Compound  Space group  Case  measured  Functional  Remark  Result
Fe5Pd  P-3m1, no. 164  -  -  MACE-MPA-0 (machine-learned potential)  not the ground state  lowest ω_opt(Γ) (< 0 if imaginary) -67.93 cm-1
Co10NiIr  P3m1, no. 156  -  -  DFT (PBE)  -  density of states within about 0.4 eV of the Fermi energy 1.044 states/eV per atom; spin polarisation of the electronic states near the Fermi level -50.59 %; maximum local spin moment 1.720 Bohr magnetons
MgTe  Fm-3m, no. 225  -  MgTe (phase not stated): band gap = 3.49 eV  GW (G0W0 from PBEsol)  -  computed electronic band gap 1.18 eV
ZrWS3Te  P3m1, no. 156  -  -  PBE+D3(BJ)  -  density of states within about 0.2 eV of the Fermi energy 0.607 states/eV per atom
Bi5SbS9  -  nanosheet  -  LAK  doubtful  EA 5.00 eV
GaAl3As4  P-3m1, no. 164  ε_biax = -3.6% in the (11-20) plane, all other strains zero  unstrained Ga0.25Al0.75As (alloy, F-43m): band gap = 2.0 eV (300 K, indirect, Schottky barrier photoresponse)  RPBE  -  computed electronic band gap 0.00 eV
Ni2Ag3Al3  P4mm, no. 99  -  -  MACE-MPA-0 (machine-learned potential)  without LO-TO splitting  top zone-centre optical mode 305 cm-1
ZnMn2Se4  Fd-3m, no. 227  (001) plane strained biaxially by -0.5%  -  DFT (PBEsol)  -  ρ 5.733 g cm⁻³; average distance from each atom to its closest neighbor 2.452 angstrom; minimum distance from Mn to its nearest neighbors 2.514 angstrom; maximum distance from Mn to its first-shell neighbors 2.526 angstrom; ε_zz (z normal to the (001) plane) 0.672 %
ZrTiV4Si12  P2, no. 3  -  -  DFT (PBEsol)  -  density of states within about 0.4 eV of the Fermi energy 0.364 states/eV per atom
tetragonal LaC2  -  at 2 gigapascals  -  revPBE+D3(BJ)  -  density of states within about 0.2 eV of the Fermi energy 0.338 states/eV per atom; avg. Fermi velocity v_F 7.282 10⁵ m/s
wurtzite HgTe  P63mc  -  HgTe (F-43m): Poisson's ratio = 0.344 (isotropic average of measured elastic constants), longitudinal speed of sound = 2.76 km/s (298 K); HgTe (zincblende, F-43m): Debye temperature = 148 K (calorimetric, low-temperature limit)  PET-OMAD-S (machine-learned potential)  -  elastic stiffness coefficient c44 8.95 GPa; Hill-averaged Poisson ratio 0.378; polycrystalline P-wave velocity 2.550 km/s; polycrystalline transverse sound velocity 1.128 km/s; elastic Debye temperature θ_D 116.3 K
BaSrTi2O6  Amm2, no. 38  -  -  PBE+U  doubtful  hole conductivity effective mass (directional harmonic mean) 1.155 m_0
W3MoGeSi7  I4mm, no. 107  -  -  SevenNet-0 (machine-learned potential)  -  mean atomic volume 13.9 Å³/atom
ZnAl6SiN8  Pm, no. 6  -  -  PET-OMat-S (machine-learned potential)  -  Hill-averaged shear modulus G_H 119.9 GPa; Young's modulus (Voigt–Reuss–Hill average) 296.9 GPa
A15 Nb3Pb  -  -  -  DFT (PBEsol)  -  density of states within about 0.2 eV of the Fermi energy 1.367 states/eV per atom
2H-SnS2  -  -  smallest direct gap = 2.88 eV (optical measurement)  GW (G0W0 from PBE)  -  computed min. direct gap 2.503 eV